InGaPSb [No. 156], under biaxial strain of +2.4% in the (0001) plane, other dimensions fixed by DFT-PBE (remark: without LO-TO splitting) -> highest optical phonon frequency at Γ 300 cm^-1
Pb₂CdSe₃ [No. 164] by MACE-MPA-0 (machine-learned potential) (remark: without LO-TO splitting) -> highest optical phonon frequency at Γ 163 cm^-1
InSe [I4/mcm] by DFT-PBEsol (remark: without LO-TO splitting) -> highest optical phonon frequency at Γ 229 cm^-1 [expt.: InSe (gamma (layered), R3m): highest zone-centre phonon 227 cm⁻¹ (Raman)]
HfPtSe₄ [No. 10] by PBE+D3(BJ) (remark: without LO-TO splitting) -> highest optical phonon frequency at Γ 224 cm^-1